DFT results

DFT (r2SCAN) gives a BMn$_2$(101) slab (space group I4/mcm, tetragonal) (4.7 Å film) (remark: doubtful) a magnetization M of 1.0 μ_B/atom.

MACE-MPA-0 (machine-learned potential) predicts that a SeSn$_3$Te$_2$(11$\bar{2}$0) slab (space group P$\bar{3}$m1, trigonal) (4.4 Å film) has a surface energy σ of 0.1 J m⁻².

HSEsol gives Nb3ReSe8 (space group Cm) a maximum local spin moment of 0.619 μ_B.

r2SCAN+D3(BJ) gives a CuV$_3$(010) slab (space group Cmmm, orthorhombic) (5.8 Å film) a surface energy σ of 3.0 J m⁻².

DFT (r2SCAN) predicts that Hf$_3$Si (space group I4/mmm, tetragonal) has an a of 4.129 angstrom and a c lattice constant of 9.141 angstrom.

MACE-MPA-0 (machine-learned potential) gives a Co$_3$Fe$_2$Mn(101) slab (space group P4/mmm, tetragonal) (10.7 Å film) a surface energy σ of 2.6 J m⁻².

hybrid DFT (HSE06) predicts that a (101)-cut slab of PtRu$_2$Sc$_3$ (about 12 Å thick ({310} on the underlying cubic axes), with Co for the outermost Ru) has a maximum local spin moment of 1.712 μ_B.

MACE-MPA-0 (machine-learned potential) predicts that AgLaYZn (space group F$\bar{4}$3m, cubic) (remark: without LO-TO splitting) has a highest-frequency Γ mode without LO–TO splitting of 110 1/cm.

hybrid DFT (HSE06) gives aluminum replacing zinc in Au$_2$PtZn (space group P4mm, tetragonal) (1 in 8) a substitution energy E$_{sub}$ of -1.0 eV.

DFT-PBEsol gives Sb substituting for Ge in Si4C3Ge (space group Amm2) (1 in 4) a substitution energy E$_{sub}$ of 1.8 eV.

As measured, Ba2MnO6W (cubic double perovskite, Fm-3m) has an ordered moment of 4.5 μB (for Mn, 2 K, neutron powder diffraction). DFT (r2SCAN) predicts that Ba$_2$MnO$_6$W (space group I4/mmm, tetragonal) (remark: not the ground state) has a maximum local spin moment of 4.474 μ_B.

r2SCAN+SOC predicts that Sc2Cu2Sn (space group Cmmm) has a formation enthalpy of -0.5 eV per atom.

hybrid DFT (HSE06) predicts that Pb substituting for Tl in KTlI2 (space group R-3m) (1 in 7) has a substitution energy E$_{sub}$ of 1.9 eV.

DFT (r2SCAN) gives a neutral vacancy on the selenium sublattice (next to 1 Sn and 2 Ta) in S$_4$Se$_2$Sn$_2$Ta (space group P1, triclinic) (36-atom cell) a DOS near E$_F$ (about ±0.4 eV) of 0.242 states/eV per atom.

r2SCAN+SOC gives a Ge$_3$U(111) slab (space group Pm$\bar{3}$m, cubic) (9.6 Å film) a surface energy σ of 1.2 J m⁻².

PET-MAD-S 1.6 (machine-learned potential) predicts that a Cd$_2$S$_5$Zn$_3$(100) slab (space group C2, monoclinic) (4.4 Å film) has a surface energy σ of 0.8 J m⁻².